A nanosheet of Br2Fe (+1% biaxial strain in its plane) was studied in DFT (LDA), where its magnetization M equals 1.3 μB per atom.
Within DFT-PBE, rhombohedral Co3RuSi4 in R3, rhombohedral (-1% biaxial strain in the (0001) plane) is found to have a volume per atom of 11 Å³ per atom.
Within DFT-PBEsol, Al2GeSiO7 in Cm (-2.25% biaxial strain in the (001) plane) is found to have a volume per atom of 10 Å³ per atom.
Within DFT (LDA), trigonal MoPtSe2Te2 in P3m1, trigonal (remark: doubtful: it includes the strain energy of another functional's geometry) is found to have a formation energy of -0.2 eV per atom.
Within DFT-PBEsol, tetragonal ordered Hf0.5Zr0.25Ti0.25O2 in P-42m, tetragonal (+1.5% uniaxial strain along [100], other dimensions held) (remark: doubtful) is found to have an average electron effective mass of 2.12 m_0.
rock-salt AgBr in Fm-3m (at 2 GPa) was studied in DFT-r2SCAN, where its volume per atom equals 23 Å³ per atom. In the lab, AgBr (Fm-3m) at ambient pressure shows a volume of 24.04 Å³/atom (diffraction).
Within r2SCAN+rVV10, Sc2Ge2Te5 in P-3m1 (-1% biaxial strain in the (11-20) plane) (remark: doubtful) is found to have an average electron effective mass of 0.45 m_0.
rhombohedral CCrNTi in R3m, rhombohedral (+2% biaxial strain in the (0001) plane, other dimensions held) was studied in WC (remark: not the ground state), where its magnetization M equals 0.5 μB per atom.
Within PBE+D3(BJ), monoclinic CrS4V in P2/m, monoclinic (+2% biaxial strain in the (001) plane) is found to have a computed VBM–CBM gap of 0.0 eV.
rhombohedral Cl8Na2Ti3 in R-3m, rhombohedral was studied in DFT-PBE, where its unit cell dimension a equals 7.287 Å, its cell length c equals 20.20 Å, its crystallographic density Dx equals 2.537 g/cm³ and its average distance from each atom to its closest neighbor equals 2.581 Å. Measurements on it find a = 7.433, c = 19.721 Å (diffraction).
orthorhombic F2GeO4V2 in Pnma, orthorhombic (+1% biaxial strain in the (100) plane) was studied in DFT-HSE06, where its magnetization M equals 0.4 μB per atom.
orthorhombic AuCoNbY in Amm2, orthorhombic was studied in DFT-PBEsol, where its volume per atom equals 18 Å³ per atom.
tetragonal As4GaIn4N in I-4m2, tetragonal was studied in DFT-PBE, where its formation energy equals -0.1 eV per atom.
Within DFT-PBEsol, tetragonal AsSb in P4/mmm, tetragonal is found to have a crystallographic density Dx of 6.706 g/cm³, an average distance from each atom to its closest neighbor of 2.838 Å, a unit cell dimension a of 2.929 Å, a cell length c of 5.677 Å and an average As-site bond length (6 nearest neighbors) of 2.899 Å. Experimentally, AsSb (allemontite, R-3m) has a density of 6 g/cm³.
Within MACE-MPA-0 (machine-learned potential), triclinic ordered In0.25Ga0.5Al0.25Sb in P1, triclinic (P1 order with 67% unlike pairs) is found to have a volume per atom of 31 Å³ per atom.
Cu3TeS3Cl in R3m was studied in DFT-PBEsol (remark: doubtful), where its computed VBM–CBM gap equals 0.7 eV.
Within WC, a nanosheet of Sb2SeTe2 (remark: doubtful) is found to have a VBM depth below vacuum of 5.6 eV.
Within PET-OMat-S (machine-learned potential), monoclinic CdHgTe3Zn in Cc, monoclinic is found to have a volume per atom of 34 Å³ per atom.
Within DFT-PBEsol, orthorhombic AgAuHg2 in Pmm2, orthorhombic (-0.75% biaxial strain in the (001) plane) is found to have a unit cell dimension a of 3.034 Å, a cell parameter along the b axis of 4.706 Å, a cell length c of 5.243 Å, a crystallographic density Dx of 15.66 g/cm³, an average distance from each atom to its closest neighbor of 2.920 Å and a min. Ag–1NN distance of 2.918 Å.
Within PBE0, Pb2SnTiO6 in R3m is found to have a computed minimum direct energy gap of 4.828 eV.
Within DFT-PBEsol, LuGaN2 in R-3m is found to have a volume per atom of 11 Å³ per atom.
trigonal CGe6Sn in P3m1, trigonal (+2% uniaxial strain along [0001]) was studied in PET-MAD-S 1.6 (machine-learned potential), where its volume per atom equals 21 Å³ per atom.
HfTiV2O8 in Cmm2 was studied in revPBE (remark: doubtful: it includes the strain energy of another functional's geometry), where its formation energy equals -2.5 eV per atom.
Within rev-vdW-DF2, monoclinic BrClNi in Cc, monoclinic is found to have a volume per atom of 23 Å³ per atom.